Computed values

CuFe5Se6 [P-3m1, No. 164], -3% strain along [11-20], no Poisson relaxation by PBEsol => density of states within about 0.4 eV of the Fermi energy 0.937 states/eV per atom, degree of spin polarisation around E_F -16.87 %, largest single-site spin moment (m_max) 1.903 μB, energy difference ΔE with respect to the unstrained lattice 7.791 meV/atom, uniaxial normal stress (compression negative) -5.699 GPa
Cu2Al2S3Se [C2, No. 5] by PBEsol => formation enthalpy -0.78 eV/atom
Ti2NbVO8 [Pmmm, No. 47] by r2SCAN (remark: doubtful: it includes the strain energy of another functional's geometry) => formation enthalpy -3.06 eV/atom
Fe3CoPd3 [Cm, No. 8] by PET-OMat-S (machine-learned potential) => G_H 46.05 GPa, Young's modulus E in the Hill approximation 124.4 GPa, polycrystalline Poisson's ratio ν (Hill average) 0.351, longitudinal wave speed c_L in a polycrystal 4.565 km s⁻¹, S-wave velocity of the polycrystalline material 2.186 km s⁻¹, θ_D from elastic constants 307.9 K
ordered W0.5Mo0.5S3 [Amm2, No. 38] by r2SCAN => volume per atom 31.5 A^3/atom
PtCuAl2 [P-3m1] by PBEsol => volume per atom 15.9 A^3/atom
Ti2CoCu [P4/mmm, No. 123] by PBE (remark: doubtful) => net magnetic moment μ 0.09 Bohr magnetons per atom
D03 Fe3Ga [Fm-3m, No. 225] by PBEsol => density ρ 8.665 g/cm^3, mean distance to the closest neighbouring atom 2.453 Å, lattice parameter along the a axis 5.666 Å, Ga-site bond length averaged over the 8 nearest neighbours 2.453 Å [experimental value: a = 5.812 Å]